MgLi<sub>2</sub>SnSe<sub>3</sub>Te (Cm) | r²SCAN (remark: without LO-TO splitting) | highest zone-center phonon 342 cm⁻¹
Cs<sub>2</sub>Ge<sub>2</sub>O<sub>3</sub> (R-3m) | GGA-PBEsol | elastic constant C13 5.01 GPa | elastic constant C33 30.60 GPa | elastic constant C44 10.60 GPa | Poisson's ratio (Hill average) 0.203 | longitudinal speed of sound in a polycrystal 3.477 km/s | transverse speed of sound in a polycrystal 2.122 km/s
GaPOS<sub>3</sub> (P1) | LDA (remark: doubtful) | hole mass (harmonic mean over directions) 1.438 m_e
W<sub>2</sub>IrCo (Pmmm) | r2SCAN+rVV10 | formation energy -0.04 eV per atom
BeZnTe<sub>2</sub> (P-4m2) | HSE06+BSE | refractive index at 589 nm with excitons 3.156
ordered Ge<sub>0.5</sub>Si<sub>2.5</sub>C (Amm2), pressurized to 1.5 GPa | GFN1-xTB (tight binding) (remark: without LO-TO splitting) | highest zone-center phonon 533 cm⁻¹
In<sub>3</sub>Au<sub>6</sub>Bi<sub>2</sub>Sb (P1) | HSE | formation energy -0.10 eV per atom
B<sub>7</sub>N<sub>2</sub>P<sub>4</sub>As (R3m) | r2SCAN+rVV10 | formation energy -0.24 eV per atom
magnesium nitride (Mg<sub>3</sub>N<sub>2</sub>) (R-3c), +1% axial strain in the [0001] direction | PET-MAD-S 1.6+D3(BJ) (machine-learned potential) | volume 11.9 Å³ per atom
Zr2FeIn (P4/mmm) | r²SCAN (remark: doubtful: it relaxed to a cell whose proportions differ from the given one's by over 8%) | volume 19.5 Å³ per atom
Ta<sub>2</sub>Ru<sub>2</sub>RhCo<sub>3</sub> (C2/m) | OFR2 | volume 13.1 Å³ per atom
cesium lead bromide (CsPbBr<sub>3</sub>) (R-3c) | DD-RSH-CAM | calculated band gap 3.26 eV
Mg2Hg3S5 (R-3m) | optB86b-vdW | formation energy -0.68 eV per atom
In3GaSe4 (R3m), -1.5% biaxial strain in the (0001) plane | HSE06+D3(BJ) | calculated band gap 1.44 eV
ordered Mg<sub>0.75</sub>Zn<sub>0.25</sub>Se (Cmmm) | SevenNet-0 (machine-learned potential) | bulk modulus 68 GPa
NaCl-type tin monosulfide | WC | volume 23.7 Å³ per atom; vs experiment: volume 24.39 Å³/atom (diffraction)
TaPd (P4/mmm) | PET-OMat-S (machine-learned potential) | volume 16.4 Å³ per atom
ordered Sc<sub>3</sub>ZnAl<sub>0.5</sub>In<sub>1.5</sub> (I4mm) | GGA-PBEsol | longitudinal speed of sound in a polycrystal 5.008 km/s | transverse speed of sound in a polycrystal 2.802 km/s | elastic Debye temperature 342.5 K
NbBSe (R-3m), -0.75% axial strain in the [1-100] direction | r2SCAN+rVV10 | volume 15.1 Å³ per atom
CaSiP<sub>2</sub>O<sub>8</sub> (C2/m) | MACE-MPA-0 (machine-learned potential) | formation energy -2.73 eV per atom
zinc-blende ZnS (F-43m), +1% uniaxial strain along [001] | r²SCAN | lowest optical phonon at the zone centre (negative if imaginary) 271.4 cm⁻¹ | mean electronic relative permittivity 5.432 | long-wavelength refractive index (mean over directions) 2.331 | birefringence (extraordinary less ordinary index) 0.011; vs experiment: unstrained ZnS (wurtzite, P63mc): size of the birefringence 0.004 (single crystal, at 1400 nm); unstrained ZnS (zincblende, F-43m): electronic permittivity 5.07; unstrained ZnS (β, F-43m): refractive index 2.36 (single crystal, at 600 nm)
CoPt<sub>3</sub> (Pm-3m), (001) in-plane biaxial strain of +1.5% | HSE (remark: without LO-TO splitting) | highest zone-center phonon 204 cm⁻¹
uzonite (tetraarsenic pentasulfide), pressurized to 2 GPa | LDA | calculated smallest direct gap 1.593 eV
ordered Ga<sub>0.75</sub>Al<sub>0.25</sub>P<sub>0.25</sub>As<sub>0.75</sub> (Pmm2), (001) in-plane biaxial strain of +3% | r²SCAN (remark: doubtful: two programs disagree under PBEsol) | mean electronic relative permittivity 10.58 | long-wavelength refractive index (mean over directions) 3.253
MgTi<sub>2</sub>C (R-3m) | GGA-PBEsol (remark: without LO-TO splitting) | highest zone-center phonon 655 cm⁻¹
Sc<sub>5</sub>InYN<sub>7</sub> (R3m) | GGA-PBEsol | elastic constant C33 400.1 GPa | elastic constant C44 125.6 GPa | Poisson's ratio (Hill average) 0.220 | longitudinal speed of sound in a polycrystal 8.517 km/s | transverse speed of sound in a polycrystal 5.102 km/s | elastic Debye temperature 738.5 K
ScY<sub>2</sub>P (R-3m) | HSE | calculated band gap 0.00 eV
YCo<sub>2</sub>BGe (I4mm) | LDA | formation energy -0.65 eV per atom
Hg3MgS4 (P-43m) | HSE | calculated smallest direct gap 1.358 eV
Rb4IBr3F4 (Amm2) | AM05 | electron effective mass 1.08 electron masses
Pt<sub>3</sub>Se<sub>4</sub>S<sub>4</sub> (R3) | r²SCAN | density 7.804 g/cm³ | mean distance to the nearest neighbour 2.291 Å | lattice constant a 8.716 Å | lattice constant c 9.988 Å | mean distance from Se to its 3 nearest neighbours 2.458 Å | mean distance from S to its 3 nearest neighbours 2.395 Å
Ca<sub>6</sub>GeO<sub>8</sub> (Fm-3m) | r2SCAN+D3(BJ)-ATM | electron effective mass 0.42 electron masses